Simulation summary

1. triclinic Sb4Se2STe3 [P1]: PBE+D3(BJ) lattice constant a 4.124 Å, lattice constant b 7.124 Å, lattice constant c 10.03 Å, density 6.145 g/cm³, mean distance to the nearest neighbour 2.845 Å, mean distance from S to its 3 nearest neighbours 2.702 Å
2. orthorhombic calcium iridate [Cmcm]: r2SCAN net moment 0.00 μB per atom [experimental value: saturation moment per atom = 0.008 μB (polycrystal, 5 K, SQUID magnetometry)]
3. trigonal SiGe [P-3m1], Si_Ge^{0}, 36-site supercell, μ_Si at the Si-rich limit: PBE (remark: doubtful) defect formation energy 0.07 eV
4. SnGeSi [C2/m], (001) surface, 16.0 Å film, hydrogen-capped: r2SCAN+D3(BJ) ionization potential 4.70 eV